How well do first-principles methods describe Heusler LiAg2In (Fm-3m)?

Lattice constant a. In the lab it is 6.57 Å (diffraction). Calculations give 6.636 Å with GGA-PBE, 6.571 Å with r²SCAN and 6.506 Å with GGA-PBEsol.

Volume. Measurements give 17.72 Å³/atom (diffraction). Calculations give 17.85 Å³/atom with PET-MAD-S 1.6 (machine-learned potential), 18.38 Å³/atom with CHGNet 0.3.0 (machine-learned potential), 18.16 Å³/atom with optB88-vdW, 16.53 Å³/atom with LDA, 18.61 Å³/atom with rVV10, 17.29 Å³/atom with WC, 17.98 Å³/atom with HISS, 17.74 Å³/atom with r²SCAN, 17.43 Å³/atom with AM05, 18.03 Å³/atom with HSE06, 18.39 Å³/atom with PET-OMat-S (machine-learned potential), 17.72 Å³/atom with r2SCAN+SOC, 17.21 Å³/atom with GGA-PBEsol and 18.32 Å³/atom with GGA-PBE.